{"formula": "SrAu2As2", "sg": "P4/nmm", "xc": "PBEsol", "cell parameter a [Å]": 4.528, "lattice constant c [Å]": 10.55, "D_calc [g/cm³]": 9.693, "avg. NN distance rNN [Å]": 2.749}
{"formula": "potassium trisulfide", "sg": "#36", "xc": "PBEsol", "cell volume per atom [Å³ per atom]": 25.9, "lab value": "volume 27.08 Å³/atom (diffraction)"}
{"formula": "Zr10AlGaSb6", "sg": "#162", "xc": "LAK", "electronic density of states near the Fermi level (within about 0.4 eV) [states/eV per atom]": 0.432}
{"formula": "B20 AlPt", "sg": "P213", "xc": "PET-MAD-S 1.6 (machine-learned potential)", "cell volume per atom [Å³ per atom]": 14.5}
{"formula": "Mg2Cu3O5", "sg": "#44", "xc": "SevenNet-0 (machine-learned potential)", "wavenumber of the lowest-lying optical phonon at the Brillouin zone centre (negative if imaginary) [1/cm]": 66.51}
{"formula": "Cd5Sn", "sg": "#155", "case": "+1% (0001) biaxial strain", "xc": "PBEsol", "cell volume per atom [Å³ per atom]": 22.2}
{"formula": "La2Y3LuO9", "sg": "#8", "case": "-1% (100) biaxial strain", "xc": "SevenNet-0 (machine-learned potential)", "total energy per atom referenced to zero strain [meV per atom]": 2.104, "⟨σ∥⟩ (tension positive) [GPa]": -2.304}
{"formula": "sodium tetrachloroindate", "sg": "#12", "xc": "PBE+D3(BJ)", "heat of formation [eV atom⁻¹]": -1.46}
{"formula": "K6Cl5I", "sg": "#65", "xc": "PBEsol", "hole effective mass (harmonic mean over directions) [m0]": 1.449}
{"formula": "rhenium ditelluride", "sg": "#164", "xc": "SevenNet-l3i5 (machine-learned potential)", "remark": "doubtful: it includes the strain energy of another functional's geometry", "heat of formation [eV atom⁻¹]": 0.06}
{"formula": "Ti2NbCo2Al3", "sg": "Pmm2", "case": "-3.6% uniaxial strain along [100], other dimensions held", "xc": "PBE", "avg. NN distance rNN [Å]": 2.562, "smallest first-neighbour distance of niobium [Å]": 2.559, "longest Nb bond length in the first coordination shell [Å]": 2.812}
{"formula": "MoVS4", "sg": "P-3m1", "case": "+1% uniaxial strain along [1-100], other dimensions held", "xc": "PBE+D3(BJ)", "avg. NN distance rNN [Å]": 2.371, "smallest first-neighbour distance of vanadium [Å]": 2.342, "longest V bond length in the first coordination shell [Å]": 2.353}
{"formula": "NbPtSe4", "sg": "#10", "xc": "PBE+D3(BJ)", "D_calc [g/cm³]": 7.816, "avg. NN distance rNN [Å]": 2.553, "cell parameter a [Å]": 5.662, "b-axis lattice constant [Å]": 3.628, "lattice constant c [Å]": 6.247, "lattice angle β of the conventional cell [deg]": 90.78}
{"formula": "magnesium oxide", "xc": "rev-vdW-DF2", "hole effective mass (harmonic mean over directions) [m0]": 0.867}
{"formula": "ZrTi5N6", "sg": "#12", "xc": "SCAN", "electronic density of states near the Fermi level (within about 0.4 eV) [states/eV per atom]": 0.410}
{"formula": "Zr2AuCuSi4", "sg": "P-4m2", "xc": "PBEsol", "heat of formation [eV atom⁻¹]": -0.58}